Calculated properties

Compound	Symmetry	Case	observed	Theory	Remark	Result
Lu4C2TeSe	R3m	-	-	PET-OMAD-S (machine-learned potential)	without LO-TO splitting	top zone-centre optical mode 566 1/cm
SrTiNi2Bi2	No. 160	(0001) plane strained biaxially by -0.8%	-	DFT (LDA)	-	near-Fermi-level density of states (DOS, window half-width ≈ 0.2 eV) 0.307 states/eV per atom
Co3NiSi4	No. 146	under uniaxial strain of +1.2% in the [0001] direction	-	GFN1-xTB (tight binding)	-	energy difference ΔE with respect to the unstrained lattice 0.597 meV atom⁻¹; applied uniaxial stress (σ > 0 for tension) 1.354 GPa
LuTaO4	Pc	-	LuTaO4 (P2/c): volume 11.92 Å³/atom (diffraction)	SevenNet-0 (machine-learned potential)	-	cell volume per atom 12 Å³ per atom
Mg3ZnF8	Cmmm	-	-	hybrid DFT (HSE06)	-	calculated Eg 8.1 eV
ScAl4GaN6	No. 156	-	-	DFT (LDA)	-	cell volume per atom 11 Å³ per atom
ordered In0.25Al0.75P	No. 160	(10-10) plane strained biaxially by +1.5%	-	WC	-	directionally averaged hole effective mass (harmonic mean) 0.333 m0; energy difference ΔE with respect to the unstrained lattice 4.680 meV atom⁻¹; average in-plane stress (σxx + σyy)/2 (tensile > 0) 2.243 GPa
face-centered cubic palladium	-	-	shear modulus 46.1 GPa (fcc), Young's modulus 121 GPa (isotropic mean value), C11 227 GPa (cubic, single crystal, 298 K, adiabatic), C12 176.1 GPa (0 K, adiabatic)	DFT (PBE)	-	near-Fermi-level density of states (DOS, window half-width ≈ 0.2 eV) 2.254 states/eV per atom; avg. Fermi velocity vF 2.720 10⁵ m/s; GH 48.69 GPa; modulus of elasticity (Hill average) 133.0 GPa; C11 200.9 GPa; C12 148.2 GPa
rock-salt ZnS	Fm-3m	-	ZnS (8-layer polytype, P63mc): volume 19.71 Å³/atom (diffraction)	DFT (PBEsol)	-	cell volume per atom 16 Å³ per atom
KLaTi2O6	Fm-3m	-	-	optB88-vdW	-	cell volume per atom 12 Å³ per atom
ordered Sr0.5Ca0.5TiO3	No. 65	(001) plane strained biaxially by +2%	-	SevenNet-l3i5 (machine-learned potential)	-	cell volume per atom 12 Å³ per atom
Na2La2Sn3O10	No. 139	-	-	r2SCAN+D3(BJ)	-	calculated direct band gap 2.620 eV